First-principles data

MoSSe, nanosheet, +1.5% uniaxial strain in its plane, at right angles to a shortest lattice vector by HSE06@PBE (remark: doubtful) -> electron affinity (EA) 3.9 eV
lanthanum lutetium oxide in P3m1, trigonal by DFT-PBE -> lowest zone-centre optic mode frequency (negative when imaginary) 98.02 cm⁻¹
SrCaTe2 in R-3m, rhombohedral by DFT (LDA) -> direction-averaged hole mass mh (harmonic mean) 0.298 m_e
Mg4ZrN4 in P-43m, cubic, +1.5% biaxial strain in the (001) plane by TPSS -> direction-averaged hole mass mh (harmonic mean) 1.221 m_e
Mo4S5SeTe2 in Cm, monoclinic, -1.5% biaxial strain in the (100) plane by PBE+rVV10L -> calculated Eg^dir 0.880 eV
In3Se2S in Cm, monoclinic, +1% biaxial strain in the (100) plane by DFT (LDA) -> V/N 28 Å³ per atom
rutile germanium dioxide, +1.5% uniaxial strain along [001] by DFT-PBEsol -> V/N 9 Å³ per atom; vs experiment: unstrained GeO2 (P42/mnm): volume 9.20 Å³/atom (diffraction)
CaOsO3 in I4/mcm, tetragonal by DFT-PBE -> lowest zone-centre optic mode frequency (negative when imaginary) 42.45 cm⁻¹
Zr2GeSiO8 in I-4 by AM05 -> calculated Eg^dir 4.124 eV
Ti4Al2CN in P-3m1, trigonal, -1.5% biaxial strain in the (0001) plane by DFT-PBEsol -> out-of-plane strain ε⊥ for the (0001) orientation 0.901 %
LiSrGaP2 in I-4m2, tetragonal, +1% uniaxial strain along [110] by DFT-PBEsol -> lowest zone-centre optic mode frequency (negative when imaginary) 76.85 cm⁻¹
RuNi in P4/mmm, +1.5% shear strain between [001] and [100] by DFT-r2SCAN (remark: without LO-TO splitting) -> ω_max(Γ) 240 cm⁻¹
PbSi7C8 in P3m1, trigonal by PET-OMat-S (machine-learned potential) -> compression modulus 182 GPa
Ag14Mn2O9 in P3, trigonal by PBE+U -> formation enthalpy -0.5 eV/atom
Ta3VC4 in P21/m, +2% biaxial strain in the (001) plane by DFT-PBEsol -> calculated Eg 0.0 eV
Ga2TeS in R-3m, rhombohedral, -1% biaxial strain in the (10-10) plane by PET-OMat-S (machine-learned potential) -> energy relative to the unstrained structure -0.177 meV atom⁻¹, direction-averaged in-plane stress σip (positive for tension) 0.067 GPa